Computed values

- RuO2 [P42/mnm]: PW91 volume per atom 10.7 Å^3/atom; vs lab value: volume 10.46 Å³/atom (diffraction)
- tetragonal SrBr$_{2}$ (strontium dibromide) [P4$_{2}$/mnm]: DFT-LDA calculated direct band gap 4.063 eV
- cubic CGd$_{3}$Sb [Pm$\bar{3}$m]: PET-OMat-S (machine-learned potential) K$_{0}$ 75 GPa
- Hf3Zr5N8 [P-6m2], P-6m2 order with 12% unlike pairs: DFT-LDA ΔH$_{f}$ -2.15 eV per atom
- rhombohedral Ba$_{2}$OTe [R$\bar{3}$m]: DFT (PBE) average ε$_{∞}$ 5.988, mean long-wavelength refractive index 2.447, minimum optical phonon frequency ω$_{min}$ at the Γ point (imaginary modes negative) 17.38 cm⁻¹
- trigonal PtS$_{2}$Se$_{2}$V [P$\bar{3}$m1]: DFT (PBE) (remark: doubtful: it includes the strain energy of another functional's geometry) ΔH$_{f}$ -0.51 eV per atom
- monoclinic CrMoSi$_{2}$ [P2$_{1}$], -1.6% (100) biaxial strain: DFT (PBEsol) D(E) averaged from about 0.2 eV below to about 0.2 eV above E$_{F}$ 0.866 states/eV per atom, ΔE vs. the undeformed cell 9.667 meV/atom, average in-plane stress (tensile positive) -7.474 GPa
- monoclinic CrSi$_{2}$V [P2$_{1}$]: PET-OMat-S (machine-learned potential) (remark: without LO-TO splitting) highest phonon wavenumber at q = 0 (without LO–TO splitting) 464 cm⁻¹